DFT results

RPBE+SOC run on AsNbTe4, sheet finished: theoretical band-gap energy = 0.00 eV
HSE06@PBE run on Cs2NaAuCl6 (I4/mmm, No. 139), (110) biaxial strain, ε_∥ = +2.4%, ε_⊥ = 0 finished: theoretical band-gap energy = 2.27 eV
GGA-PBEsol run on ZrPbPBr, sheet, +2.4% biaxial strain in its plane finished: theoretical band-gap energy = 0.00 eV
LDA (VWN) run on PtPd5Si3 (Amm2, No. 38), +2.25% [001] uniaxial strain finished: theoretical band-gap energy = 0.00 eV
HSE run on TiSn2S6 (P-3m1, No. 164), under 3 GPa pressure finished: theoretical band-gap energy = 0.97 eV
GGA-PBEsol run on WMo2N3 (P63/mmc, No. 194) finished: theoretical band-gap energy = 0.00 eV
SCAN run on LaNi2Si (R-3m, No. 166), +3.38% shear deformation between [0001] and [11-20] finished: theoretical band-gap energy = 0.00 eV
HSE run on PbSn3S4 (R-3m, No. 166) (remark: doubtful: the step to a band edge, which was taken from another method's bands, may not hold here) finished: theoretical band-gap energy = 0.00 eV
HSE06@PBE run on AlBN2 (P3m1, No. 156), biaxially strained by -1.6% in the (0001) plane finished: theoretical band-gap energy = 5.30 eV
GGA-PBE run on V5NbC3N3 (P3m1, No. 156) finished: theoretical band-gap energy = 0.00 eV
GGA-PBEsol run on Pt6STe5 (Cm), +5.4% shear strain between [100] and [010] finished: theoretical band-gap energy = 0.00 eV
GGA-PBE run on Cr3Ge (Pm-3m, No. 221), (111) biaxial strain, ε_∥ = -2.25%, ε_⊥ = 0 finished: theoretical band-gap energy = 0.00 eV [measured: unstrained Cr3Ge (A15, Pm-3n): band gap = 0 eV (a metal, no gap)]
HSE06@PBE run on HfZrBr4Cl4 (P2), +3% uniaxial strain along [100], other dimensions held finished: theoretical band-gap energy = 4.37 eV
optB88-vdW run on AlB3N2As2 (Pmm2, No. 25) finished: theoretical band-gap energy = 0.38 eV
LDA run on ordered NbAs0.5P0.5 (Cm, No. 8), +2% [001] uniaxial strain finished: theoretical band-gap energy = 0.00 eV
rev-vdW-DF2 run on HgBr (I4/mmm, No. 139), +1.12% shear deformation between [110] and [001] (remark: doubtful: the k-points may have missed a band edge, or a crossing of bands) finished: theoretical band-gap energy = 1.57 eV
r²SCAN run on wurtzite ZnS (P63mc, No. 186), initial structure: wurtzite finished: theoretical band-gap energy = 2.60 eV [measured: band gap = 3.91 eV (2H, 2 K, gap at Gamma)]
HSE run on 27R-SiC, biaxially strained by +3% in the (0001) plane finished: theoretical band-gap energy = 2.74 eV [measured: unstrained SiC (4H, P63mc): band gap = 3.23 eV (300 K)]
GGA-PBEsol run on Ti4Al2CN (P-3m1, No. 164), -1% [1-100] uniaxial strain finished: theoretical band-gap energy = 0.00 eV
r²SCAN run on CaRuO3 (I4/mcm, No. 140), in the unit cell of SrRuO3 finished: theoretical band-gap energy = 0.00 eV [measured: unstrained CaRuO3 (Pnma): band gap = 0 eV (a metal, no gap)]
GW (G0W0@PBE) run on ordered AlSe0.75S0.25 (P3m1, No. 156), biaxially strained by -0.8% in the (0001) plane finished: theoretical band-gap energy = 2.17 eV
HSE06@PBE run on LaTa3O9 (C2/m, No. 12) finished: theoretical band-gap energy = 4.17 eV [measured: LaTa3O9 (perovskite): band gap = 3.87 eV]
GGA-PBE run on LaYPt4Ge4 (P4mm, No. 99), in the unit cell of LaYPt4Si4 finished: theoretical band-gap energy = 0.00 eV
GGA-PBE run on RuIrSi4 (R-3m, No. 166) finished: theoretical band-gap energy = 0.00 eV
LDA run on Ba3In2O6 (I4/mmm, No. 139), (100) biaxial strain, ε_∥ = -2.4%, ε_⊥ = 0 finished: theoretical band-gap energy = 1.02 eV [measured: unstrained Ba3In2O6 (tetragonal, I4/mmm): band gap = 2.8 eV (powder)]
r2SCAN0 run on ordered Ge2.5Sn0.5N4 (Pm, No. 6) finished: theoretical band-gap energy = 3.75 eV
LAK run on Si6GeC5 (P31m, No. 157), -1.5% [11-20] uniaxial strain finished: theoretical band-gap energy = 1.98 eV
revPBE run on ordered Sn0.5Si0.5O2 (P21/c, No. 14) finished: theoretical band-gap energy = 2.22 eV
LDA run on WMoS2Te2 (P-6m2) (remark: doubtful: the gap is so narrow that the bands may be crossed or inverted) finished: theoretical band-gap energy = 0.05 eV
GGA-PBE run on MgZrRuIn (P4mm), +3% uniaxial strain along [110], other dimensions held finished: theoretical band-gap energy = 0.00 eV
GGA-PBE run on ordered Zr0.5Hf0.5O2 (I41/a, No. 88) finished: theoretical band-gap energy = 4.36 eV
HSE run on sulvanite Cu3NbS4 finished: theoretical band-gap energy = 2.75 eV